Simulation summary

BiAu7Cr in Pmmn by DFT (r2SCAN) -> mean atomic volume 18.8 Å³ per atom
CrMo3C3 in Pmm2 by DFT (r2SCAN) -> mean atomic volume 10.6 Å³ per atom
Sc3AsO6 in P21/c by r2SCAN+rVV10 -> mean atomic volume 12.4 Å³ per atom
CoHf2Se6 in C2/m by r2SCAN+rVV10 -> mean atomic volume 22.1 Å³ per atom
FeThSi in P4/nmm by DFT (r2SCAN) -> mean atomic volume 19.2 Å³ per atom
Ca2CuIn in P63/m by DFT (r2SCAN) -> mean atomic volume 28.3 Å³ per atom
WInN3 in R-3m by DFT (r2SCAN) -> mean atomic volume 18.3 Å³ per atom
Sc3RuC4 in Immm by DFT (r2SCAN) -> mean atomic volume 11.5 Å³ per atom [expt.: volume = 11.51 Å³/atom (293 K, diffraction)]
LaTiAg6 in C2/m by DFT (r2SCAN) -> mean atomic volume 19.9 Å³ per atom
CuGa2Si2 in R-3m by DFT (r2SCAN) -> mean atomic volume 17.9 Å³ per atom
Au2ZrAsP in Pmmn by r2SCAN+rVV10 -> mean atomic volume 17.7 Å³ per atom
BaIr2S4 in P21/m, no spin by DFT (r2SCAN) -> mean atomic volume 21.6 Å³ per atom
Mo3FeS8 in Pm by DFT (r2SCAN) -> mean atomic volume 18.7 Å³ per atom
SnV2 in I4/mmm by DFT (r2SCAN) -> mean atomic volume 16.4 Å³ per atom
HfK5O3N in Pbca by DFT (r2SCAN) -> mean atomic volume 21.3 Å³ per atom
MoTe in R-3m by r2SCAN+rVV10 -> mean atomic volume 22.8 Å³ per atom